ordered Ga0.2Al0.8Sb [No. 44]
functional: r2SCAN meta-GGA
electronic contribution to the dielectric constant from r2SCAN: 10.92

Al2Se3 [Cc]
functional: r²SCAN+rVV10
volume: 25 Å^3/atom
lab value: volume 24.63 Å³/atom (diffraction)

Al24Sr16O48Se3Br [No. 216]
functional: r2SCAN meta-GGA
density: 3.20 g/cm^3
energy relative to competing phases: 9 meV atom⁻¹
cohesive energy E_c: 6.05 eV per atom
DOS at the Fermi level: 0.04 per eV per atom

IrZr48Si15 [No. 1], dilute Ir impurity
functional: r2SCAN meta-GGA
impurity solution enthalpy: -1.78 eV
enthalpy of solution of the dopant at saturation: 0.51 eV
volume change per dopant atom: 1.8 Å³
solute-vacancy binding energy: 0.20 eV

Cr12MnBa17S36(1-11) slab [No. 1]
functional: r2SCAN meta-GGA
E_surf: 0.6 J m-2

ZnTlAsO4 [No. 4]
functional: r²SCAN+rVV10
shear modulus: 18 GPa
modulus of elasticity: 47 GPa

Mg2Ge3O8 [No. 212]
functional: r2SCAN meta-GGA
magnetic moment: 0.0 μB/atom

ordered UGa0.5Al1.5(11-20) slab [No. 166]
functional: r2SCAN meta-GGA
E_surf: 1.5 J m-2